| compound | space group | system | theory | remark | result | measured |
|---|---|---|---|---|---|---|
| ordered Cd0.75Zn0.25S(11-20) surface | R3m | 10.1 Å film | BEEF-vdW | - | calculated lowest direct bandgap 1.770 eV | - |
| MgRh2 | P63/mmc | - | PET-OMAD-S (machine-learned potential) | - | formation enthalpy -0.26 eV atom⁻¹ | - |
| Ag2CdSiS2Se2 | Fmm2 | - | PET-OMAD-S (machine-learned potential) | - | lowest zone-centre optic mode frequency (negative when imaginary) 28.99 cm-1 | - |
| IrPdCuGa | F-43m | V_Ga^{0} center, 32-atom cell | HISS | - | density of electronic states g(E) within roughly 0.4 eV on either side of the Fermi level 0.358 states/eV per atom | - |
| PtPd6Ag2(100) surface | C2/m | 12.4 Å film | r2SCAN | - | average distance from each atom to its closest neighbor 2.727 Å; film thickness measured between the outermost atomic centers 11.33 Å; shortest interatomic distance 2.665 Å | - |
| SrCaZnP2 | Cmc21 | (100) surface, 8.2 Å film | HSE06 | - | calculated lowest direct bandgap 1.384 eV | - |
| NbMo5PtAg | Pmm2 | Mo_Nb^{0} center, 32-atom cell | PBEsol | - | density of electronic states g(E) within roughly 0.4 eV on either side of the Fermi level 0.966 states/eV per atom | - |
| Ni2AuSn4 | R-3m | Zn_Ni center, 1 in 8 | BEEF-vdW | - | density of electronic states g(E) within roughly 0.4 eV on either side of the Fermi level 0.428 states/eV per atom | - |
| YPd2Sn2 | P4/nmm | - | HSE06 | - | density of electronic states g(E) within roughly 0.2 eV on either side of the Fermi level 0.427 states/eV per atom | - |
| Sc4Au3Ge | R-3m | V_Sc^{0} center (14-fold site), 32-atom cell | PBEsol | - | density of electronic states g(E) within roughly 0.4 eV on either side of the Fermi level 0.729 states/eV per atom | - |
| CaCo2As2(100) surface | P4/nmm | 4.0 Å film | PBEsol | - | surface energy γ 0.99 J/m² | - |
| Cr5MnRh6 | Cmmm | (010) surface, 16.9 Å film | PBEsol | not the ground state; doubtful | surface energy γ 2.94 J/m² | - |
| Zr3Fe2Rh | P4/mmm | - | PBEsol | - | mean atomic volume 16.0 Å^3/atom | - |
| CmCdO2 | P4/mmm | - | WC | doubtful | density of electronic states g(E) within roughly 0.4 eV on either side of the Fermi level 0.767 states/eV per atom; spin polarisation of the electronic states near the Fermi level -72.46 % | - |
| Sr5N2S2 | C2/m | (010) surface, 9.7 Å film | r2SCAN | - | calculated lowest direct bandgap 1.046 eV | - |
| Mo2As3 | C2/m | - | r2SCAN | - | volumetric mass density 7.935 g/cc; average distance from each atom to its closest neighbor 2.509 Å; a-axis length 13.41 Å; unit-cell parameter b 3.275 Å; c-axis lattice parameter 9.665 Å; conventional unit cell angle β 124.7 deg | b = 3.235, c = 9.643 Å (quoted from ICSD 43184, on the paper's own axes) |
| YH6Cu3O6Cl3 | P-3m1 | Se_Cl center (14-fold site), 1 in 6 | HSE06 | not the ground state; doubtful | calculated widest band gap in the vicinity of the Fermi level 1.183 eV | - |
| tungsten diarsenide | C2/m | Se_W center, 1 in 12 | MACE-MPA-0 (machine-learned potential) | - | substitution energy E_sub 2.40 eV | - |
| Fe7Co | Fmmm | Au_Co center, 1 in 4 | r2SCAN | doubtful: it relaxed to a cell whose proportions differ from the given one's by over 8% | substitution energy E_sub 0.50 eV | - |
| HfZr3NbN5 | I4mm | - | PBEsol | - | lowest zone-centre optic mode frequency (negative when imaginary) 95.10 cm-1 | - |
| cobalt distannide(100) surface | I4/mcm | 9.4 Å film | HSE06 | - | density of electronic states g(E) within roughly 0.2 eV on either side of the Fermi level 0.470 states/eV per atom | - |
| RhCo4 | I4/mmm | - | PBEsol+SOC | - | density of electronic states g(E) within roughly 0.2 eV on either side of the Fermi level 1.324 states/eV per atom; largest single-site spin moment (m_max) 1.655 μ_B; maximum on-site orbital magnetic moment (absolute value) 0.070 μ_B | - |
| Sn5Se6(010) surface | C2/m | 18.4 Å film | PBEsol | - | WF 4.65 eV | - |
| wurtz-stannite Cu2CdSiS4 | - | Sb_Si center, 1 in 4 | PBEsol | - | substitution energy E_sub 2.52 eV | - |